Computed values

We ran r²SCAN on MoCs₃O₃H₃ (R3, rhombohedral) (uniaxial ε_[11̄00] = +2%, ε_⊥ = 0) and found that its theoretical electronic band gap is 3.24 eV. We ran B3PW91 on ScCuSeTe (R3m, rhombohedral) (uniaxial strain ∥ [112̄0]: -3%) and found that its theoretical electronic band gap is 0.95 eV. We ran sX-LDA on wolframite-type nickel tungstate (P = 8 GPa) and found that its theoretical electronic band gap is 4.00 eV. In experiments on NiWO4 (P2/c), the optical gap is 3.0 eV (from a Tauc plot that assumes an indirect gap, at room temperature, by optical absorption, on a platelet of compacted powder). When AlCuNi₂ (P2/m, monoclinic) is calculated with GGA-PBEsol, the theoretical electronic band gap is 0.00 eV. We ran HSE06+D3 on C₄H₆Cl₁₀Ge₄ (P1̄, triclinic) and found that its theoretical electronic band gap is 5.36 eV. When Co₃Ba₂Sb₂O₂ (I4/mmm, tetragonal) is calculated with HSE, the theoretical electronic band gap is 0.00 eV. When cobalt metagermanate (CoGeO₃) (Cmcm, orthorhombic) is calculated with HSE (remark: not the ground state), the theoretical electronic band gap is 3.22 eV. We ran HSEsol on ZnMgGe (P6₃/mmc, hexagonal) and found that its theoretical electronic band gap is 0.00 eV. We ran rVV10 on Ga7AlS8 (P3m1) (+1% biaxial strain in the (0001) plane) and found that its theoretical electronic band gap is 0.98 eV. We ran MS0 on silicon (Si) (Ia3̄, cubic) and found that its theoretical electronic band gap is 0.00 eV. In the lab, it shows a band gap of 0.03 eV (BC8, direct). We ran GGA-PBEsol on AuY₄AsSe₂ (Imma, orthorhombic) and found that its theoretical electronic band gap is 0.00 eV. We ran HSE on β-cristobalite silica (I4̄2d, tetragonal) ((100) in-plane biaxial strain of +1.2%) and found that its theoretical electronic band gap is 7.45 eV. Measurements on unstrained SiO2 (quartz, P3121) find a band gap of 9.0 eV (approximate). When Al₂In₂BP₅ (Cm, monoclinic) ((010) in-plane biaxial strain of -1.2%) is calculated with HSE, the theoretical electronic band gap is 1.41 eV. We ran r2SCAN+D3(BJ) on a two-dimensional structure of indium monotelluride (InTe) and found that its theoretical electronic band gap is 1.87 eV. We ran HSE on Al₆ScMg (P4/mmm, tetragonal) ((001) in-plane biaxial strain of +0.5%) and found that its theoretical electronic band gap is 0.00 eV. When NbSn2S6 (C2/m) (on the lattice of VSn2S6) is calculated with rVV10, the theoretical electronic band gap is 0.00 eV. We ran r²SCAN on MnPtCuAl (F-43m) (spins up-up-down-down) and found that its theoretical electronic band gap is 0.00 eV. We ran r²SCAN on InGa4AlSb6 (Pmm2) and found that its theoretical electronic band gap is 0.47 eV. We ran DD-RSH-CAM on NbAlPb₂O₆ (Fm3̄m, cubic) (uniaxial strain ∥ [110]: +1.2%) and found that its theoretical electronic band gap is 4.44 eV. We ran HSE on ordered Cd₀.₂₅Hg₀.₇₅S (P4̄3m, cubic) ((110) in-plane biaxial strain of +1.5%) and found that its theoretical electronic band gap is 0.71 eV. When W₂V (I4/mmm, tetragonal) (constrained to the VMn₂ lattice) is calculated with GGA-PBEsol, the theoretical electronic band gap is 0.00 eV. When Nb3MoAl4 (Pmm2) is calculated with HSE, the theoretical electronic band gap is 0.00 eV. When β-lithium orthotantalate (P = 2.5 GPa) is calculated with GGA-PBEsol, the theoretical electronic band gap is 4.48 eV. Experiment gives Li3TaO4 (C2/c) at ambient pressure a smallest direct gap of 4.85 eV (diffuse reflectance). When double perovskite strontium aluminum tantalate (uniaxial strain ∥ [110]: -1%) is calculated with LDA, the theoretical electronic band gap is 3.42 eV.